Compound, Symmetry, System, Functional, Remark, Result, measured
Pb6CdSTe6, R3m, "(0001) biaxial strain, ε_∥ = +1%, ε_⊥ = 0", r2SCAN, -, computed energy band gap 0.89 eV, -
Ti8Co6PdPt, P2/m, -, r2SCAN, -, a 7.439 Å; b 4.297 Å; lattice parameter c 7.444 Å; mass density 7.683 g/cm3; avg. NN distance r_NN 2.563 Å; conventional-cell β 109.4 degrees, -
Sc-Ti-Ni-Pd compound Sc2Ti2Ni7Pd5, I-42m, -3% (001) biaxial strain, PBEsol, -, cell volume per atom 12.7 A^3/atom, -
tungsten arsenide WAs, Cmcm, -1.5% (001) biaxial strain, r2SCAN, -, computed energy band gap 0.00 eV, -
Zn2Ga3AlO8, R-3m, -, r2SCAN, -, cell volume per atom 10.1 A^3/atom, -
rubidium cerium sulfide RbCeS2, R-3m, "[11-20], [0001] shear strain component = +6.75%", r2SCAN+SOC, -, total magnetic moment per atom 0.25 μ_B/atom, -
Cr-Co-Sn compound CrCo2Sn, Fm-3m, -, PBEsol, -, computed energy band gap 0.00 eV, -
AlRuNi2C, P4/mmm, -, PET-OMat-S (machine-learned potential), -, cell volume per atom 11.4 A^3/atom, -
Y2SSe2, R3m, on the lattice of Bi2SSe2, SevenNet-l3i5+D3(BJ) (machine-learned potential), -, isotropic shear modulus μ (Hill approximation) 13.77 GPa; Hill Young's modulus E_H 35.91 GPa; elastic stiffness coefficient c11 86.03 GPa; elastic stiffness coefficient c12 26.10 GPa; elastic stiffness coefficient c13 16.07 GPa; elastic stiffness coefficient c33 28.90 GPa, -
magnesium cadmium mercury sulfide MgCd2HgS4, P3m1, -, TM, -, electron band mass 0.14 m0, -
barium strontium hafnium oxide BaSrHf2O6, Fm-3m, -, PBEsol, -, cell volume per atom 14.1 A^3/atom, -
zinc-blende SiC, -, +1% (111) biaxial strain, GFN1-xTB (tight binding), -, directionally averaged hole effective mass (harmonic mean) 0.767 m0; strain energy per atom 3.416 meV/atom; mean in-plane normal stress in the tension-positive convention 4.763 GPa, "unstrained SiC (3C, F-43m): hole mass 0.45 m_e"
Sr2AuAsO6, C2/m, -0.75% (010) biaxial strain, HSE06, -, first-shell As bond distance (max.) 1.896 Å; strain along the (010) plane normal 0.596 %, -
cadmium mercury sulfide Cd5Hg2S7, R3m, -, Stillinger-Weber (force field), -, K_0 63 GPa, -
MoW3Te8, Imm2, "+2% biaxial strain in the (010) plane, other dimensions held", r2SCAN+rVV10, -, mean in-plane normal stress in the tension-positive convention 3.040 GPa, -
K2PbCd2Te4, C2/m, -, HSE06, -, cell volume per atom 36.2 A^3/atom, -
indium gallium nitride In6Ga2N, Fm-3m, same cell size and shape as Sc6Ga2N, vdW-DF-cx, -, computed energy band gap 0.00 eV, -
Ti-Ta-Mn compound TiTaMn4, F-43m, -, PBEsol+SOC, -, total magnetic moment per atom 0.47 μ_B/atom, -
gamma''-FeN, -, -, PBEsol, -, mass density 6.320 g/cm3; avg. NN distance r_NN 1.813 Å; a 4.187 Å; average Fe-site bond length (4 nearest neighbors) 1.813 Å, a = 4.307 Å (diffraction)
Ag-Au compound AgAu, Pmma, -, PBEsol, doubtful: two programs disagree under PBEsol, index of refraction n for 589 nm light 0.826; index of refraction n for 193 nm light 1.287, -
AgCdAsS4, I-4, -, PET-OMat-S+D3(BJ) (machine-learned potential), -, isotropic shear modulus μ (Hill approximation) 8.68 GPa; Hill Young's modulus E_H 23.62 GPa; elastic stiffness coefficient c11 34.66 GPa; elastic stiffness coefficient c12 19.89 GPa; elastic stiffness coefficient c13 28.00 GPa; elastic stiffness coefficient c33 38.81 GPa, -
W2Ir6SiGe3, I4mm, -, TM, doubtful: it includes the strain energy of another functional's geometry, ΔE_f -0.23 eV atom⁻¹, -
Pd-Au-Sn compound Pd9AuSn2, P-3m1, -, HSE06, doubtful: it includes the strain energy of another functional's geometry, ΔE_f -0.48 eV atom⁻¹, -
S, Pnnm, +2.4% (010) biaxial strain, r2SCAN+D3(BJ), -, a 4.740 Å; b 9.042 Å; lattice parameter c 14.88 Å; mass density 2.004 g/cm3; avg. NN distance r_NN 2.050 Å; smallest first-neighbour distance of sulfur 2.049 Å, "S (Pnnm): a = 4.725, b = 9.104, c = 14.532 Å (diffraction, on the paper's own axes); unstrained S (cyclododecasulfur (S12), orthorhombic, Pnnm): density 2.02 g/cm³ (single crystal, X-ray)"
MnTeS2, R-3m, -1% (0001) biaxial strain, LDA, -, cell volume per atom 18.3 A^3/atom, -
hafnium titanium nitride HfTi4N5, Immm, "uniaxially strained by +1% along [010], zero transverse strain", PBEsol, -, computed energy band gap 0.00 eV, -
NaYSSe, R3m, "[0001], [1-100] shear strain component = +1.5%", DD-r2SCANH, -, computed energy band gap 3.41 eV, -
palladium nickel boride PdNi2B, Cmcm, -, r2SCAN, -, first-shell Pd bond distance (max.) 2.665 Å, -
SnGe3Si10, R3m, -, PET-MAD-S 1.6 (machine-learned potential), without LO-TO splitting, highest-frequency Γ mode without LO–TO splitting 496 cm-1, -
Cs2RhCl2Br4, I4/mmm, -, SevenNet-0 (machine-learned potential), -, isotropic shear modulus μ (Hill approximation) 2.68 GPa; Hill Young's modulus E_H 7.35 GPa; elastic stiffness coefficient c11 12.88 GPa; elastic stiffness coefficient c12 6.38 GPa; elastic stiffness coefficient c13 8.09 GPa; elastic stiffness coefficient c33 13.69 GPa, -
CsCl-type BaS, -, at a pressure of 6 GPa, PBEsol+D3(BJ), doubtful, directionally averaged hole effective mass (harmonic mean) 0.331 m0, -
Hg2SnSiAs4, I-42m, -, PET-OMat-S (machine-learned potential), -, ΔE_f 0.04 eV atom⁻¹, -